DFT results

Task: estimate the r2SCAN+U result for CoTeO3 in Pnma.
Answer: ∂Eg/∂p -5.6 meV/GPa, calculated V(dE_g/dV) 0.56 eV, calculated logarithmic volume derivative of the minimum direct bandgap 0.56 eV, logarithmic volume derivative of the magnetic moment 0.07 and bulk modulus −V(∂P/∂V) 99.9 GPa

Q: What does r²SCAN give for indium β-alumina (InAl11O17)?
A: The ∂Eg/∂p is -3.6 meV/GPa, the calculated V(dE_g/dV) is 0.61 eV, the calculated logarithmic volume derivative of the minimum direct bandgap is 0.53 eV and the bulk modulus −V(∂P/∂V) is 169 GPa.

Task: estimate the r2SCAN+U result for Ba2Fe2AlF11 in P32.
Answer: ∂Eg/∂p -7.3 meV/GPa, calculated V(dE_g/dV) 0.40 eV, calculated logarithmic volume derivative of the minimum direct bandgap 0.39 eV, logarithmic volume derivative of the magnetic moment 0.01 and bulk modulus −V(∂P/∂V) 54.6 GPa

Q: What does r2SCAN+rVV10 give for C6H12O14P2Zn in P-1?
A: The ∂Eg/∂p is -119 meV/GPa, the calculated V(dE_g/dV) is 2.95 eV, the calculated logarithmic volume derivative of the minimum direct bandgap is 2.82 eV and the bulk modulus −V(∂P/∂V) is 24.8 GPa.

Task: estimate the r2SCAN+rVV10 result for CoOs(NH3)6(SCN)6 in P-1.
Answer: ∂Eg/∂p -27.4 meV/GPa, calculated V(dE_g/dV) 0.60 eV, calculated logarithmic volume derivative of the minimum direct bandgap 0.23 eV and bulk modulus −V(∂P/∂V) 21.9 GPa

Task: estimate the r²SCAN result for Pb(SeO3)2 in P21/c.
Answer: ∂Eg/∂p 100 meV/GPa, calculated V(dE_g/dV) -3.12 eV, calculated logarithmic volume derivative of the minimum direct bandgap -2.60 eV and bulk modulus −V(∂P/∂V) 31.1 GPa

Task: estimate the r2SCAN+U result for MgCrV(PO4)2F2 in P-1.
Answer: ∂Eg/∂p 2.5 meV/GPa, calculated V(dE_g/dV) -0.25 eV, calculated logarithmic volume derivative of the minimum direct bandgap -0.29 eV, logarithmic volume derivative of the magnetic moment 0.06 and bulk modulus −V(∂P/∂V) 99.2 GPa

Task: estimate the r2SCAN+rVV10 result for C5H11O6P in P-1.
Answer: ∂Eg/∂p 83.7 meV/GPa, calculated V(dE_g/dV) -1.03 eV, calculated logarithmic volume derivative of the minimum direct bandgap -1.25 eV and bulk modulus −V(∂P/∂V) 12.3 GPa

Q: What does r2SCAN+rVV10 give for 3R-NbS2 in R3m?
A: The ∂Eg/∂p is -24.1 meV/GPa, the calculated V(dE_g/dV) is 0.90 eV, the calculated logarithmic volume derivative of the minimum direct bandgap is 0.49 eV, the logarithmic volume derivative of the magnetic moment is 0.50 and the bulk modulus −V(∂P/∂V) is 37.4 GPa.
As measured, it has a bulk modulus of 57 GPa (3-layer polytype, powder X-ray diffraction in a diamond anvil cell to 14 GPa).

Task: estimate the r2SCAN+U result for KCeP4O12 in P21.
Answer: ∂Eg/∂p 0.3 meV/GPa, calculated V(dE_g/dV) -0.02 eV, calculated logarithmic volume derivative of the minimum direct bandgap -0.01 eV, logarithmic volume derivative of the magnetic moment -0.01 and bulk modulus −V(∂P/∂V) 44.6 GPa

Task: estimate the r2SCAN+rVV10 result for RbSb2F7 in P21/c.
Answer: ∂Eg/∂p -14.1 meV/GPa, calculated V(dE_g/dV) 0.32 eV, calculated logarithmic volume derivative of the minimum direct bandgap 0.32 eV and bulk modulus −V(∂P/∂V) 22.5 GPa

Q: What does r2SCAN+rVV10 give for ordered BaTe0.5S0.5 in R-3m?
A: The ∂Eg/∂p is -54.1 meV/GPa, the calculated V(dE_g/dV) is 2.08 eV, the calculated logarithmic volume derivative of the minimum direct bandgap is 2.08 eV and the bulk modulus −V(∂P/∂V) is 38.5 GPa.

Q: What does r²SCAN give for Dion–Jacobson RbCa2Ta3O10?
A: The ∂Eg/∂p is 1.0 meV/GPa, the calculated V(dE_g/dV) is -0.10 eV and the bulk modulus −V(∂P/∂V) is 94.6 GPa.

Q: What does r2SCAN+rVV10 give for C7H6N2O8 in C2?
A: The ∂Eg/∂p is -128 meV/GPa, the calculated V(dE_g/dV) is 2.28 eV, the calculated logarithmic volume derivative of the minimum direct bandgap is 1.80 eV and the bulk modulus −V(∂P/∂V) is 17.8 GPa.

Q: What does r2SCAN+rVV10 give for YIn3Se6 in P21/m?
A: The ∂Eg/∂p is 73.0 meV/GPa, the calculated V(dE_g/dV) is -4.47 eV, the calculated logarithmic volume derivative of the minimum direct bandgap is -4.30 eV and the bulk modulus −V(∂P/∂V) is 61.2 GPa.

Task: estimate the r2SCAN+rVV10 result for CuScSb2S5 in Cmc21.
Answer: ∂Eg/∂p -5.5 meV/GPa, calculated V(dE_g/dV) 0.15 eV, calculated logarithmic volume derivative of the minimum direct bandgap 0.15 eV and bulk modulus −V(∂P/∂V) 26.9 GPa

Task: estimate the r²SCAN result for RbAg3S2 in C2/m.
Answer: ∂Eg/∂p 7.2 meV/GPa, calculated V(dE_g/dV) -0.26 eV, calculated logarithmic volume derivative of the minimum direct bandgap -0.18 eV and bulk modulus −V(∂P/∂V) 35.4 GPa

Q: What does r2SCAN+rVV10 give for Ba2SrCa3Te6 in C2/m?
A: The ∂Eg/∂p is -68.4 meV/GPa, the calculated V(dE_g/dV) is 2.55 eV, the calculated logarithmic volume derivative of the minimum direct bandgap is 2.30 eV and the bulk modulus −V(∂P/∂V) is 37.3 GPa.

Q: What does r2SCAN+rVV10 give for Sr3Te2Se in P-3m1?
A: The ∂Eg/∂p is -66.1 meV/GPa, the calculated V(dE_g/dV) is 2.61 eV, the calculated logarithmic volume derivative of the minimum direct bandgap is 1.92 eV and the bulk modulus −V(∂P/∂V) is 39.5 GPa.

Q: What does r2SCAN+rVV10 give for BaAg2HfSe4 in I222?
A: The ∂Eg/∂p is -97.6 meV/GPa, the calculated V(dE_g/dV) is 3.53 eV, the calculated logarithmic volume derivative of the minimum direct bandgap is 3.90 eV and the bulk modulus −V(∂P/∂V) is 36.1 GPa.

Q: What does r²SCAN give for SnSb3(PO4)4 in Pm?
A: The ∂Eg/∂p is -42.5 meV/GPa, the calculated V(dE_g/dV) is 1.09 eV, the calculated logarithmic volume derivative of the minimum direct bandgap is 0.60 eV and the bulk modulus −V(∂P/∂V) is 25.6 GPa.

Q: What does r2SCAN+rVV10 give for SbS8Cl3 in P-1?
A: The ∂Eg/∂p is -217 meV/GPa, the calculated V(dE_g/dV) is 2.26 eV, the calculated logarithmic volume derivative of the minimum direct bandgap is 1.94 eV and the bulk modulus −V(∂P/∂V) is 10.4 GPa.

Q: What does r2SCAN+rVV10 give for RbBiSiS4 in P21/c?
A: The ∂Eg/∂p is -42.4 meV/GPa, the calculated V(dE_g/dV) is 1.00 eV, the calculated logarithmic volume derivative of the minimum direct bandgap is 0.99 eV and the bulk modulus −V(∂P/∂V) is 23.6 GPa.

Task: estimate the r2SCAN+rVV10 result for MnH2C6O4S in C2/c.
Answer: ∂Eg/∂p -117 meV/GPa, calculated V(dE_g/dV) 2.53 eV, calculated logarithmic volume derivative of the minimum direct bandgap 2.54 eV, logarithmic volume derivative of the magnetic moment 0.01 and bulk modulus −V(∂P/∂V) 21.6 GPa

Q: What does r²SCAN give for Na2ZrMo3O12 in C2/c?
A: The ∂Eg/∂p is -32.5 meV/GPa, the calculated V(dE_g/dV) is 1.74 eV and the bulk modulus −V(∂P/∂V) is 53.4 GPa.

Task: estimate the r2SCAN+rVV10 result for BaLaGaS4 in P21/m.
Answer: ∂Eg/∂p -73.8 meV/GPa, calculated V(dE_g/dV) 3.24 eV, calculated logarithmic volume derivative of the minimum direct bandgap 3.53 eV and bulk modulus −V(∂P/∂V) 43.8 GPa

Task: estimate the r2SCAN+U result for VF2 in P42/mnm.
Answer: ∂Eg/∂p -0.9 meV/GPa, calculated V(dE_g/dV) 0.10 eV, calculated logarithmic volume derivative of the minimum direct bandgap -0.03 eV, logarithmic volume derivative of the magnetic moment 0.07 and bulk modulus −V(∂P/∂V) 106 GPa

Task: estimate the r2SCAN+rVV10 result for HgVO3 in P-1.
Answer: ∂Eg/∂p -98.6 meV/GPa, calculated V(dE_g/dV) 3.91 eV, calculated logarithmic volume derivative of the minimum direct bandgap 3.12 eV and bulk modulus −V(∂P/∂V) 39.6 GPa

Q: What does r²SCAN give for K(H2SO4)(HSO4) in P21/c?
A: The ∂Eg/∂p is 132 meV/GPa, the calculated V(dE_g/dV) is -2.16 eV, the calculated logarithmic volume derivative of the minimum direct bandgap is -2.45 eV and the bulk modulus −V(∂P/∂V) is 16.4 GPa.

Q: What does r²SCAN give for MgGa2S4 in P-42m?
A: The ∂Eg/∂p is 84.3 meV/GPa, the calculated V(dE_g/dV) is -4.23 eV, the calculated logarithmic volume derivative of the minimum direct bandgap is -3.89 eV and the bulk modulus −V(∂P/∂V) is 50.2 GPa.

Task: estimate the r²SCAN result for ordered Ba0.5Sr0.5TiO3 in P4/mmm.
Answer: ∂Eg/∂p 12.9 meV/GPa, calculated V(dE_g/dV) -2.39 eV, calculated logarithmic volume derivative of the minimum direct bandgap -2.79 eV and bulk modulus −V(∂P/∂V) 185 GPa

Q: What does r²SCAN give for BaSc2O4 in Fd-3m?
A: The ∂Eg/∂p is 4.9 meV/GPa, the calculated V(dE_g/dV) is -0.65 eV, the calculated logarithmic volume derivative of the minimum direct bandgap is -1.67 eV and the bulk modulus −V(∂P/∂V) is 130 GPa.